With PBE0, we obtain for monoclinic Hg6SSe5 (Cm) a calculated electronic band gap of 0.42 eV.
Calculations on hexagonal cesium magnesium chloride with WC yield an orientationally averaged effective hole mass (harmonic average) of 2.314 m_e.
With PET-MAD-S 1.6 (machine-learned potential), we obtain for orthorhombic lithium niobate (Amm2) an atomic volume of 12.4 A^3/atom. As measured, LiNbO3 (R3c) has a volume of 10.62 Å³/atom (diffraction).
With DFT-PBEsol, we obtain for monoclinic ordered Hf0.25Zr0.5Ti0.25O2 (Cm) (biaxial ε_∥ = -0.75%, (010) plane) a calculated electronic band gap of 2.89 eV.
Calculations on TaNSe (C2/m) with DFT-PBEsol yield an E_form of -0.71 eV atom⁻¹.
With CHGNet 0.3.0 (machine-learned potential), we obtain for Pb3Mg3Sb2WO14 (P321) a stiffness matrix element C11 of 87.92 GPa, a stiffness matrix element C12 of 56.72 GPa, a stiffness matrix element C13 of 49.38 GPa, a stiffness matrix element C33 of 88.96 GPa and a stiffness matrix element C44 of 9.23 GPa.
Calculations on cubic zirconium monophosphide (Fm-3m) with optB88-vdW yield an atomic volume of 18.7 A^3/atom. Measurements on it find a volume of 18.30 Å³/atom (diffraction).
Calculations on BaSrHfZrO6 (P42/m) with DFT-PBEsol yield a calculated electronic band gap of 3.62 eV.